Simulation summary

At the r2SCAN+SOC level, the (110) Au1 Nb1 Zr2 surface (P4/mmm, #123) (7.3 Å thick layer) shows a work function of 4.08 eV.
At the HSE level, the (100) surface of BaRh2Zn2 (I4/mmm) (11.2 Å film) (remark: doubtful) shows a density of states within about 0.2 eV of the Fermi level of 0.346 states/eV per atom.
According to r²SCAN, Bi2 F2 O1 Sr2 Ti2 (I4/mmm, #139) has a lattice constant a of 4.107 Å, a lattice constant c of 21.66 Å, a density of 6.753 g/cm³, a mean distance to the nearest neighbour of 2.443 Å and a shortest distance between two atoms of 2.053 Å. In the lab, Bi2 F2 O1 Sr2 Ti2 (I4/mmm) shows a = 4.118 Å.
At the HSEsol level, the (010) Pd3 Sb2 surface (Ibam, #72) (16.3 Å thick layer) (remark: doubtful: it includes the strain energy of another functional's geometry) shows a surface energy of 0.72 J/m2.
At the PET-OMat-S (machine-learned potential) level, a Mo_Ni center in δ-Al3Ni2 (on 1 of 12 sublattice sites) shows a substitution energy of 2.88 eV.
At the BEEF-vdW level, a W_V center in tetragonal VIr (on 1 of 16 sublattice sites) shows a substitution energy of 0.51 eV.
According to PBEsol+DMFT, a Ru_Cu center in Cu2 Se4 Sn1 Zn1 (I-42m, #121) (on 1 of 8 sublattice sites) has a largest lasting moment of a d shell in the paramagnet of 2.282 μB and a largest instantaneous moment of a d shell of 2.476 μB.
According to HSE, a slab model of the (11-20) surface of As1 Ba1 Ge1 (~9 Å thick, outermost As replaced by Sb) has a theoretical band gap of 0.00 eV.
At the GGA-PBEsol level, the (100) zircon-type LuVO4 surface (I41/amd, #141) (10.5 Å thick layer) shows an electron affinity of 4.70 eV.
According to HSE, the (010) Ga3 In2 P2 Sb3 surface (Cm, #8) (6.4 Å thick layer) has a theoretical band gap of 0.79 eV.
According to GGA-PBEsol, an Ag_Fe center (site 2 of 6) in Co1 Fe9 Mn1 Pt1 (P4mm, #99) (on 1 of 18 sublattice sites) (remark: doubtful) has a net spin moment of the cell of 47.85 μB.
At the PET-OMat-S (machine-learned potential) level, Hf2 Se3 (C2/c, #15) shows a volume of 22.5 Å³/atom.
At the r²SCAN level, the (10-10) Nb1 Ta2 surface (P-3m1, #164) (4.0 Å thick layer) shows a work function of 4.16 eV.
According to DFT-LDA, In substituting for Ga (3-fold site) in BaMg2Ga6 (Immm) (1 in 24) (remark: doubtful: it includes the strain energy of another functional's geometry) has a substitution energy of 0.54 eV.
According to GGA-PBEsol, I1 O2 Pb1 Sb1 (Cmcm, #63) (remark: without LO-TO splitting) has a highest zone-center phonon frequency of 519 cm-1.
According to GGA-PBEsol, the (010) Mg1 Pb2 Se4 Sn1 surface (C2/m, #12) (4.2 Å thick layer) has an electron affinity of 3.14 eV.
At the optPBE-vdW level, Co6 Ta1 Ti1 (Pmm2, #25) shows a net magnetic moment of 0.66 μB/atom.
According to MACE-MPA-0 (machine-learned potential), Sn4Ge6S2Te7Se (Pm) has a formation energy of -0.20 eV/atom.
At the HSE level, a Ni_Zn center in Ga2 Ir3 Zn1 (P4/mmm, #123) (on 1 of 4 sublattice sites) shows a density of states within about 0.4 eV of the Fermi level of 0.160 states/eV per atom, a spin polarisation near the Fermi level of 0.59 %, a net spin moment of the cell of 1.651 μB and a largest spin moment on one atom of 1.333 μB.
At the PET-OMat-S (machine-learned potential) level, Al1 O3 V1 (P21/m, #11) (remark: not the ground state) shows a shear modulus (Hill average) of 72.05 GPa, a Young's modulus (Hill average) of 182.9 GPa, a Poisson's ratio (Hill average) of 0.269, a longitudinal speed of sound in a polycrystal of 7.852 km/s, a transverse speed of sound in a polycrystal of 4.413 km/s and an elastic Debye temperature of 651.4 K.
At the HSE12 level, the (100) Ru1 V7 surface (I4/mmm, #139) (6.3 Å thick layer) shows a theoretical band gap of 0.00 eV.
According to rev-vdW-DF2, Pd25 Ta9 Zn2 (Cm, #8) (dopants on nearby sites) has a density of states within about 0.4 eV of the Fermi level of 0.456 states/eV per atom.
At the WC level, a Cu_Co center (next to 12 Co) in Co7 Pt1 (Fm-3m, #225) (on 1 of 28 sublattice sites) shows a density of states within about 0.4 eV of the Fermi level of 1.184 states/eV per atom, a spin polarisation near the Fermi level of -64.67 %, a net spin moment of the cell of 46.28 μB and a largest spin moment on one atom of 1.773 μB.
At the r²SCAN level, Mo1 Ta3 W2 (Cmmm, #65) shows a lattice constant a of 4.569 Å, a lattice constant b of 13.65 Å, a lattice constant c of 6.438 Å, a density of 16.65 g/cm³, a mean distance to the nearest neighbour of 2.784 Å and a shortest distance between two atoms of 2.778 Å.